Simulation summary

| Crystal | Space group | Functional | Volume [Å³ per atom] | experiment |
|---|---|---|---|---|
| ordered Ge0.5Si0.5B19As19 | P3, No. 143 | HSE06 | 13.8 | - |
| Cd2SbAs | Pca21 | r2SCAN+rVV10 | 26.1 | - |
| AlGaMgSiN4 | I-4, No. 82 | r2SCAN | 10.7 | - |
| Cs2InSb2 | Cmcm | r2SCAN+rVV10 | 44.7 | - |
| Fe2WB2 | P4/mbm, No. 127 | r2SCAN | 9.8 | - |
| Ag3Cr7O12 | P63/mcm | r2SCAN+U | 11.1 | - |
| TiBeCu2Se4 | P-42m, No. 111 | r2SCAN | 21.5 | - |
| PbMo6O12 | R-3 | r2SCAN | 12.8 | - |
| Cr9C7N2 | Amm2, No. 38 | r2SCAN | 8.1 | - |
| LiSiB6 | Imma | r2SCAN+rVV10 | 8.9 | - |
| CdHg6 | R-3, No. 148 | r2SCAN | 26.0 | - |
| sodium magnesium hydride (NaMgH3) | Pnma, No. 62 | HSE06 | 11.0 | volume 11.38 Å³/atom (diffraction) |